Within r2SCANh, Hf3ZrO8 in C2/m (biaxially strained by -2% in the (001) plane) is found to have a calculated lowest direct bandgap of 5.366 eV.
Y2Ga3AlN6 in P3m1 (constrained to the Sc2Ga3AlN6 lattice) was studied in PBE0, where its calculated lowest direct bandgap equals 3.005 eV.
AlB3N2P2 in Pmm2 was studied in r2SCAN0, where its calculated lowest direct bandgap equals 2.745 eV.
Within GW (G0W0 from PBE), BN in F-43m is found to have a calculated lowest direct bandgap of 10.95 eV. Experiment gives BN (hexagonal (h-BN), P63/mmc) a smallest direct gap of 6.4 eV (film, 300 K, photocurrent spectroscopy).
Ge2N2O in Cmc21 (biaxially strained by -1% in the (010) plane) was studied in PBE, where its calculated lowest direct bandgap equals 2.803 eV.
MgAg2SiS4 in I-4 (+1.5% biaxial strain in the (001) plane) was studied in HSE06@PBE, where its calculated lowest direct bandgap equals 3.096 eV.
Within PBEsol, ScZnInO4 in R3m is found to have a calculated lowest direct bandgap of 1.861 eV.
Within optB88-vdW, InB3N4 in Imm2 (remark: doubtful: the gap is so narrow that the bands may be crossed or inverted) is found to have a calculated lowest direct bandgap of 0.844 eV.
Sn2PtS5Se in Cm (+3% biaxial strain parallel to (100), zero out-of-plane strain) was studied in PBE+D3(BJ), where its calculated lowest direct bandgap equals 1.095 eV.
SnSi2O6 in C2 was studied in HSE06@PBE, where its calculated lowest direct bandgap equals 5.498 eV.
HfZr2SiO8 in I-4 ([001]–[100] shear strain: +4.5%) was studied in mBJ, where its calculated lowest direct bandgap equals 5.169 eV.
A sheet of WMoO6 (+1.6% biaxial strain in its plane) was studied in PBEsol, where its calculated lowest direct bandgap equals 2.443 eV.
CaH2GeO4 in I-42d (at 6 GPa) was studied in mBJ, where its calculated lowest direct bandgap equals 7.124 eV.
A 2D sheet of Sb4Se3Te3 (+1.5% in-plane biaxial strain) was studied in HSE06@PBE, where its calculated lowest direct bandgap equals 0.881 eV.
GeSi2N4 in Cc (biaxially strained by -3% in the (001) plane) was studied in GLLB-SC, where its calculated lowest direct bandgap equals 5.340 eV.
Pb4SeSTe2 in P4/mmm was studied in r2SCAN0, where its calculated lowest direct bandgap equals 0.984 eV.
Within rSCAN, K2BiAsSnS6 in P3 is found to have a calculated lowest direct bandgap of 1.791 eV.
vacancy-ordered double perovskite Cs2PtCl6 in Fm-3m (+0.5% uniaxial strain along [111]) was studied in HSE06@PBE, where its calculated lowest direct bandgap equals 3.415 eV. In experiments on unstrained Cs2PtCl6 (Fm-3m), the optical gap is 2.16 eV (powder).
Within PBE0@PBE, WMo3S3Te5 in Pm is found to have a calculated lowest direct bandgap of 2.107 eV.
Within PBEsol+SOC, Rb2PdF6 in Fm-3m (-3% biaxial strain in the (001) plane, other dimensions held) is found to have a calculated lowest direct bandgap of 2.123 eV.
FeAsS in P21/c (-1% biaxial strain in the (100) plane) was studied in PBE, where its calculated lowest direct bandgap equals 0.928 eV. Experiment gives unstrained FeAsS (P21/c) a band gap of 0.78 eV.
Sn2ZrTiO6 in P4/mmm (constrained to the Pb2ZrTiO6 lattice) was studied in HSE06, where its calculated lowest direct bandgap equals 2.503 eV.
Within GW (G0W0 from PBE), SiGe in P3m1 is found to have a calculated lowest direct bandgap of 0.898 eV.
beta-Ge3N4 in P63/m was studied in mBJ, where its calculated lowest direct bandgap equals 3.290 eV.